Computed values

## paraelectric CsH₂PO₄
SCAN results
a-axis lattice constant: 4.901 angstrom
unit cell dimension b: 6.260 angstrom
length of lattice vector c: 7.904 angstrom
β: 108.82 degrees
experiment: a = 7.899, b = 6.325, c = 4.89 Å (200 K, experimental value quoted from Frazer et al., on the paper's own axes)